Calculated properties

r2SCAN+rVV10 run on CdCl6PuTl (#163) finished: calculated Eg (direct) = 1.11 eV, calculated E_gap with SO coupling = 0.96 eV
GW (G0W0@r2SCAN) run on KNaMg2Si4O10F2 (C2/m) finished: calculated Eg (direct) = 9.25 eV, quasiparticle weight at the valence band maximum = 0.82, Z factor at the conduction band edge = 0.88
HSE06 hybrid DFT run on F6NaTc (#148) finished: calculated Eg (direct) = 2.11 eV
r2SCAN+rVV10 run on FOSc (#59) finished: calculated Eg (direct) = 5.14 eV
r2SCAN+U run on Li2Mn3O7 (#2) finished: calculated Eg (direct) = 2.10 eV
HSE06 hybrid DFT run on AgCmSe2 (#113) finished: calculated Eg (direct) = 1.85 eV, calculated E_gap with SO coupling = 1.85 eV
HSE06 hybrid DFT run on Cs3O8ScV2 (#164) finished: calculated Eg (direct) = 4.80 eV, calculated E_gap with SO coupling = 4.69 eV
HSE06 hybrid DFT run on Bi2Se4Cl7 (P-1) finished: calculated Eg (direct) = 1.64 eV, calculated E_gap with SO coupling = 1.59 eV, calculated direct band gap with SOC = 1.62 eV
HSE06 hybrid DFT run on BiK2MoO8P (#73) finished: calculated Eg (direct) = 4.87 eV, calculated E_gap with SO coupling = 4.43 eV, calculated direct band gap with SOC = 4.55 eV
HSE06 hybrid DFT run on SrCaPo2 (R-3m) finished: calculated Eg (direct) = 2.40 eV, calculated E_gap with SO coupling = 1.27 eV, calculated direct band gap with SOC = 1.58 eV
HSE06 hybrid DFT run on INaO3 (#62) finished: calculated Eg (direct) = 5.36 eV, calculated E_gap with SO coupling = 5.06 eV, calculated direct band gap with SOC = 5.31 eV
r2SCAN+rVV10 run on Cs6InP3 (#11) finished: calculated Eg (direct) = 1.42 eV
HSE06 hybrid DFT run on Ag2BiScS4 (P2/m) finished: calculated Eg (direct) = 2.23 eV, calculated E_gap with SO coupling = 1.15 eV, calculated direct band gap with SOC = 1.79 eV
HSE06 hybrid DFT run on Ag3HfF9 (Cc) finished: calculated Eg (direct) = 1.24 eV, calculated E_gap with SO coupling = 1.18 eV
HSE06 hybrid DFT run on CsO8TiW2 (#12) finished: calculated Eg (direct) = 2.21 eV, calculated E_gap with SO coupling = 2.09 eV
r2SCAN+rVV10 run on KRbS4W (#11) finished: calculated Eg (direct) = 2.26 eV, calculated E_gap with SO coupling = 2.22 eV
r2SCAN+rVV10 run on K2MgPo4Sn (#121) finished: calculated Eg (direct) = 0.93 eV, calculated E_gap with SO coupling = 0.37 eV
HSE06 hybrid DFT run on Li2LaNpTe4 (P2/m) finished: calculated Eg (direct) = 1.49 eV
HSE06 hybrid DFT run on Ca2MnNbO6 (#11) finished: calculated Eg (direct) = 2.39 eV
GW (G0W0@r2SCAN) run on brannerite-type CdO6V2 (#12) finished: calculated Eg (direct) = 3.91 eV, quasiparticle weight at the valence band maximum = 0.73, Z factor at the conduction band edge = 0.72, calculated E_gap with SO coupling = 3.86 eV, calculated direct band gap with SOC = 3.91 eV
HSE06 hybrid DFT run on CeP2S6 (P42/m) finished: calculated Eg (direct) = 1.75 eV, calculated E_gap with SO coupling = 1.63 eV, calculated direct band gap with SOC = 1.63 eV
HSE06 hybrid DFT run on FGaSe (#58) finished: calculated Eg (direct) = 3.74 eV, calculated E_gap with SO coupling = 3.68 eV
HSE06 hybrid DFT run on CdNb2O9Ra3 (#164) finished: calculated Eg (direct) = 4.57 eV, calculated E_gap with SO coupling = 4.41 eV, calculated direct band gap with SOC = 4.49 eV
GW (G0W0@r2SCAN) run on LaTa3O9 (Pnma) finished: calculated Eg (direct) = 4.62 eV, quasiparticle weight at the valence band maximum = 0.76, Z factor at the conduction band edge = 0.81, calculated E_gap with SO coupling = 4.58 eV, calculated direct band gap with SOC = 4.58 eV [measured: LaTa3O9 (perovskite): band gap 3.87 eV]
r2SCAN meta-GGA run on H7IrRb2 (#15) finished: calculated Eg (direct) = 4.35 eV, calculated E_gap with SO coupling = 4.15 eV
HSE06 hybrid DFT run on C7H6Br2N4Zn (P21/c) finished: calculated Eg (direct) = 4.23 eV, calculated E_gap with SO coupling = 4.16 eV
r2SCAN+U run on MgCoCr4O8 (F-43m) finished: calculated Eg (direct) = 3.05 eV
HSE06 hybrid DFT run on CuLaO8W2 (#2) finished: calculated Eg (direct) = 2.85 eV, calculated E_gap with SO coupling = 2.63 eV, calculated direct band gap with SOC = 2.81 eV
HSE06 hybrid DFT run on Ba3NpO6 (C2/m) finished: calculated Eg (direct) = 4.16 eV
HSE06 hybrid DFT run on Cu4P10Pb (#160) finished: calculated Eg (direct) = 1.61 eV, calculated E_gap with SO coupling = 0.99 eV, calculated direct band gap with SOC = 1.57 eV
GW (G0W0@HSE06) run on O2Ta (#61) finished: calculated Eg (direct) = 0.69 eV, quasiparticle weight at the valence band maximum = 0.74, Z factor at the conduction band edge = 0.76 [measured: O2Ta (P42/mnm): band gap 0.3 eV (film, spectroscopic ellipsometry)]
HSE06 hybrid DFT run on AsEu2OSbSr2 (#107) finished: calculated Eg (direct) = 0.77 eV